First-principles data

MnFeF5 (P-1, No. 2) by r2SCAN+U -> bulk modulus K 62 GPa
Sr3Co2O5Cl2 (Imm2, No. 44) by r2SCAN+U+rVV10 -> net magnetic moment μ 0.00 μB/atom
K3BSe3 (P21/m), (10-1) surface by r2SCAN+rVV10 -> surface energy 0.31 J m-2
CeYPaO6 (Imm2, No. 44) by the RPA on the bulk modulus (on r2SCAN's orbitals) -> bulk modulus K calculated within the RPA 220 GPa
Zr2Se5 (P21/m) by r2SCAN+rVV10 -> calculated E_g^dir 0.96 eV
CmCr2Si2C (P4/mmm, No. 123) by DFT (r2SCAN) -> volume per atom 14.2 Å³/atom
In2Ti2VS6 (P-31m, No. 162) by DFT (r2SCAN) -> calculated bandgap 0.00 eV
NiAs2S4 (C2/m) by r2SCAN+rVV10 -> ρ_calc 3.94 g/cc, E_compound − E_competing phases 54 meV per atom, E_coh 3.57 eV atom⁻¹
BiVSiO6 (P-1, No. 2) by r2SCAN+rVV10 -> E_f -2.30 eV atom⁻¹
InSe (P42/m), (221) surface by r2SCAN+rVV10 -> surface energy 0.50 J m-2
Ba2GaSe3 (C2) by DFT (r2SCAN) -> calculated bandgap 2.34 eV
Ag2Bi2O3 (C2, No. 5) by r2SCAN+rVV10 -> volume per atom 17.4 Å³/atom
ScMo(BO3)2 (R-3) by DFT (r2SCAN) -> net magnetic moment μ 0.00 μB/atom
HfFe4Si2 (Pnnm, No. 58) by DFT (r2SCAN) (remark: the magnetic order is undecided) -> net magnetic moment μ 0.00 μB/atom
TlRhO3 (Cmcm) by DFT (r2SCAN) -> volume per atom 11.6 Å³/atom
Sc2SnO2 (I4/mmm, No. 139) by DFT (r2SCAN) -> ρ_calc 4.68 g/cc, E_compound − E_competing phases 82 meV per atom, E_coh 6.08 eV atom⁻¹, N(E_F) 0.17 per eV per atom
ilmenite NaBiO3 by G0W0 with spin-orbit coupling -> calculated bandgap 3.03 eV [measured: band gap 2.62 eV]
CuCo2Se3 (R3m) by r2SCAN+rVV10 -> E_f -0.20 eV atom⁻¹
SrCaTiO4 (P4/nmm, No. 129) by r2SCAN+rVV10 -> ρ_calc 4.41 g/cc, E_compound − E_competing phases 48 meV per atom, E_coh 6.33 eV atom⁻¹
K8MgSc6GeS16 (P2/m) by hybrid DFT (HSE06) -> volume per atom 22.8 Å³/atom
Zr3N (P-31m, No. 162), (10-10) face by DFT (r2SCAN) -> surface energy 1.88 J m-2
Ba3SiO (Pnma, No. 62) by r2SCAN+rVV10 -> calculated bandgap 0.42 eV [measured: band gap 0.62 eV (orthorhombic inverse perovskite, ceramic, 300 K, diffuse reflectance)]
Na2ZnSn (P63/mmc, No. 194) by r2SCAN+rVV10 -> E_f -0.23 eV atom⁻¹
BaPdSc2O6 (Pnma, No. 62) by DFT (r2SCAN) -> calculated E_g^dir 1.55 eV